Calculated properties

Task: estimate the r²SCAN result for VSi3C4 (R3m, No. 160).
Answer: formation energy -0.20 eV per atom

When CsCoCl3 (P63/mmc) is measured, the ordered moment is 3.11 μB (single crystal, for Co, neutron diffraction).
Task: estimate the PBEsol+U result for cesium trichlorocobaltate(II) (P63/mmc, No. 194).
Answer: largest spin moment on one atom 2.633 μB

Task: estimate the HSE result for Y2TiCu6 (P6/mmm, No. 191) (remark: doubtful: it includes the strain energy of another functional's geometry).
Answer: formation energy -0.02 eV per atom

In experiments on SrMnO3 (4H hexagonal perovskite, P63/mmc), the band gap is 2.5 eV (film, UV-Vis transmission).
Task: estimate the LDA result for strontium manganese trioxide (R-3c, No. 167) (spins ferromagnetic).
Answer: calculated band gap 0.00 eV

Task: estimate the r²SCAN result for PtPdNi6Si4 (Pm, No. 6).
Answer: lattice constant a 5.353 Å, lattice constant b 3.717 Å, lattice constant c 7.084 Å, density 9.026 g/cm³, mean distance to the nearest neighbour 2.286 Å and β of the conventional cell 90.48 °

In experiments on unstrained ZnS (4H, P63mc), the band gap is 3.85 eV.
Task: estimate the HSE result for 4H-zinc monosulfide (+1% biaxial strain in the (11-20) plane, other dimensions held).
Answer: calculated smallest direct gap 3.239 eV, median energy of the optical transitions 7.613 eV and mean in-plane stress, positive in tension 1.650 GPa

In experiments on BaCu2GeS4 (trigonal), the band gap is 2.49 eV (single crystal).
Q: What does RS-DDH give for BaCu2GeS4 (I-42m, No. 121)?
A: The calculated band gap is 1.96 eV.

Q: What does HSE give for diyttrium triselenide (R-3, No. 148) (remark: doubtful: it includes the strain energy of another functional's geometry)?
A: The formation energy is -2.16 eV per atom.

Q: What does r²SCAN+D3(BJ) give for Cu3Nb2S8 (P-3m1)?
A: The net magnetic moment is 0.23 μB per atom.

Task: estimate the GGA-PBEsol result for Mg2Sn2SiO8 (C2/m).
Answer: formation energy -2.19 eV per atom

Q: What does GGA-PBEsol give for YbPd2 (Fd-3m, No. 227)?
A: The bulk modulus is 120 GPa.

Task: estimate the r²SCAN+D3(BJ) result for BGa2Sb3As6 (P3m1, No. 156).
Answer: calculated band gap 0.00 eV